optPBE-vdW run on high-temperature hexagonal Al2BaO4, ε_biax = -2.4% in the (0001) plane finished: mean electron mass = 0.45 electron masses
PBEsol run on orthorhombic CoFe3 (Immm), ε_biax = +3% in the (010) plane finished: net moment = 2.36 μB per atom [experimental value: unstrained Fe0.75Co0.25 (alloy, Im-3m): saturation moment per atom 2.45 μB (magnetization)]
PET-OMat-S (machine-learned potential) run on Ag2CdSnSe2Te2 (C2) (remark: without LO-TO splitting) finished: top optical phonon = 200 cm⁻¹
LC-ωPBE run on HgSnSeTe (P63mc) finished: computed smallest direct gap = 4.143 eV